Experimentally, unstrained CdS (greenockite, P63mc) has a band gap of 2.4 eV. DFT-LDA predicts that wurtzite CdS in P6₃mc, no. 186 (-0.5% uniaxial strain along [1-100]) has a calculated Eg^dir of 0.837 eV. rVV10 gives CO₂ in Pnma, no. 62 (at 2 GPa) a calculated Eg^dir of 6.515 eV. r2SCAN+D3(BJ) predicts that delafossite AgAlO₂ in R-3m, no. 166 (-1.6% biaxial strain in the (0001) plane) has a calculated Eg^dir of 3.335 eV. HSE gives Bi₂O₂S in P-3m1, no. 164 (+2% biaxial strain in the (0001) plane, other dimensions held) a calculated Eg^dir of 2.774 eV, a strain energy of 9.817 meV/atom and a mean biaxial stress (tension positive) of 4.200 GPa. HSE gives MgZnHg₄Se₄Te₂ in Cm, no. 8 (at 4 GPa) a calculated Eg^dir of 0.885 eV. In experiments on In0.5Ga0.5N (alloy, wurtzite, P63mc), the band gap is 1.75 eV (film, 295 K, optical absorption). HSE predicts that InGaN2 in R3m (at 4 GPa) has a calculated Eg^dir of 1.356 eV. DD-r2SCANH gives CsPbI3 in I4/mcm a calculated Eg^dir of 2.588 eV. rVV10 gives MgHgC4N4S4 in I-4 a calculated Eg^dir of 2.662 eV.